## (010) ordered Hf0.5Ti0.5MoC2 surface (space group No. 12), 6.2 Å film
r2SCAN results
work function: 3.88 eV

## TaHfSe4 (space group No. 10), 2D sheet, 2 layers
PBEsol results
work function: 4.91 eV

## (100) AuCoSi2 surface (space group No. 31), 10.5 Å film
BLYP results
work function: 4.43 eV

## (11-20) B3N2P surface (space group No. 156), 4.1 Å film
r2SCAN results
work function: 5.26 eV

## (0001) AlCo2Si2 surface (space group No. 164), 13.9 Å film
PBE results
work function: 4.95 eV

## Ti2SiGe (space group C2/m), (100) surface, 6.6 Å film
PBE results
work function: 3.63 eV

## GaSn, (100) film, about 11 Å thick, with Ge for the outermost Sn
PBE results
work function: 4.19 eV

## (100) ordered Hf0.5Zr0.5C surface (space group No. 129), 6.6 Å film
PBEsol results
work function: 3.22 eV

## (110) ordered PtGe0.5Si0.5 surface (space group No. 99), 9.8 Å film
PBE results
work function: 4.79 eV

## NbSe2 (space group No. 194), 2D sheet, 1 layer
PBE+D3(BJ) results
work function: 5.50 eV
observed: NbSe2 (P63/mmc): work function = 5.9 eV

## CuAu3 (space group Pm-3m), (111) surface, 6.9 Å film
r2SCAN results
work function: 5.17 eV

## (11-20) NbTiN2 surface (space group No. 156), 8.0 Å film
PBE results
work function: 3.52 eV

## (10-10) FeCo surface (space group No. 166), 3.6 Å film
PBE results
work function: 4.18 eV

## (11-20) Lu surface (space group No. 194), 8.6 Å film
WC results
work function: 2.44 eV
observed: Lu (P63/mmc): work function = 3.3 eV (experimental value quoted from Michaelson's 1977 compilation)

## PtPdSi2 (space group P21/m), (010) surface, 7.1 Å film
PBE results
work function: 4.78 eV

## (110) NbAs surface (space group No. 109), 4.8 Å film
LDA results
work function: 4.90 eV

## (010) ordered Mg0.25Cd0.25Zn0.5O surface (space group No. 38), 3.9 Å film
PBEsol results
work function: 5.68 eV

## (110) PdPt surface (space group No. 141), 9.8 Å film
PBE results
work function: 5.05 eV

## (11-20) PbTaSe2 surface (space group No. 187), 5.2 Å film
PBE results
work function: 4.40 eV

## (001) Cu2Sb-type AlMnGe surface (space group No. 129), 5.8 Å film
PBEsol results
work function: 4.72 eV

## (11-20) SrGe2 surface (space group No. 164), 8.2 Å film
LDA results
work function: 3.73 eV

## (001) marcasite FeTe2 surface, 5.8 Å film
PBEsol results
remark: doubtful
work function: 4.70 eV

## Nb, (110) film, about 12 Å thick, with Ni for the outermost Nb
PBE results
work function: 4.14 eV

## TiCrC2 (space group R-3m), (11-20) surface, 5.9 Å film
LDA results
remark: doubtful
work function: 4.38 eV